First-principles data

W3MoRu2 (Amm2), at 4 GPa / DFT-PBEsol / volume per atom: 14.8 A^3/atom
hexagonal AlAs$_{6}$B$_{5}$ (No. 189) / rVV10 / directionally averaged hole effective mass (harmonic mean): 0.544 m₀
orthorhombic O$_{4}$TiV (No. 31) / DFT-PBEsol / volume per atom: 16.1 A^3/atom
tetragonal O$_{9}$Pb$_{3}$Ti$_{2}$Zr (No. 99), -0.5% uniaxial deformation along [001] / PW91 / electron effective mass: 0.79 m₀
hexagonal Ag$_{2}$BeC$_{2}$Si (No. 187) / DFT (LDA) (remark: doubtful: it includes the strain energy of another functional's geometry) / formation energy from the elements: 0.70 eV per atom
rhombohedral Cd$_{5}$Se$_{2}$Te$_{3}$ (No. 160) / DFT-PBEsol / crystal density: 5.766 g/cc / mean nearest-neighbour distance: 2.706 Å / cell parameter a: 4.479 Å / c-axis length: 54.83 Å / mean bond length between the Cd site and its 4 nearest neighbours: 2.745 Å
GeS$_{4}$Sb$_{2}$, two-dimensional crystal, at the lattice parameters of GeSb$_{2}$Se$_{4}$ / PW91 (remark: doubtful) / mean density of states in a window of roughly ±0.2 eV centred on E$_{F}$: 0.139 states/eV per atom
tetragonal Ni$_{3}$Pt$_{2}$Ru$_{3}$ (No. 99) / rSCAN / mean density of states in a window of roughly ±0.2 eV centred on E$_{F}$: 1.236 states/eV per atom
trigonal Ge$_{3}$Si$_{2}$Sn (No. 156) / GFN1-xTB (tight binding) (remark: without LO-TO splitting) / highest optical phonon frequency at Γ: 348 cm-1
rhombohedral CoTe$_{2}$Zn (No. 166) / DFT-PBE / theoretical VBM–CBM gap: 0.00 eV
tetragonal As$_{2}$Nb (No. 139) / DFT-PBEsol / theoretical VBM–CBM gap: 0.00 eV; vs experimental value: As2Nb (C2/m): band gap = 0 eV (a metal, no gap)
o-HfO$_{2}$ (No. 29), (001) biaxial strain, ε = -3.6% / DFT-PBE / theoretical E$_{g}$^dir: 4.425 eV; vs experimental value: unstrained HfO2 (monoclinic, P21/c): smallest direct gap = 5.61 eV (powder, 300 K, diffuse reflectance)